Compound & Space group & System & experiment & Functional & Remark & Result \\
\hline
MnFe3Ni12 & P4/mmm & - & - & DFT (r2SCAN) & - & density 8.797 g/cm³; mean distance to the nearest neighbour 2.475 Å; lattice constant a 3.522 Å; lattice constant c 14.10 Å; mean distance from the Fe site to its 12 nearest neighbours 2.484 Å \\
Cs2UO2Cl4 & C2/m & +1.5% biaxial strain in the (010) plane & unstrained Cs2UO2Cl4 (C2/m): volume = 29.24 Å³/atom (diffraction) & DFT (r2SCAN) & - & volume 30 Å³ per atom \\
SbGaS2Se & Cmc21 & - & - & PBEsol+D3 & - & calculated smallest direct gap 1.526 eV \\
CaSnO3 & R-3 & -4.5% biaxial strain in the (0001) plane & - & DFT (r2SCAN) & - & mean electron effective mass 0.41 electron masses \\
Pb2CdBr6 & P-31m & -0.5% uniaxial strain along [11-20] & - & rev-vdW-DF2 & - & energy relative to the unstrained cell 0.092 meV/atom; uniaxial stress, positive in tension -0.120 GPa \\
RbPrCdSe3 & Cmcm & - & - & DFT (PBEsol) & - & calculated band gap 0.0 eV \\
antifluorite K2ReCl6 & - & +3% uniaxial strain along [001] & - & MACE-MPA-0 (machine-learned potential) & not the ground state & energy relative to the unstrained cell 1.124 meV/atom; uniaxial stress, positive in tension 0.423 GPa \\
Sn2SeTe & - & two-dimensional crystal & - & DFT (LDA) & - & electron affinity 4.0 eV \\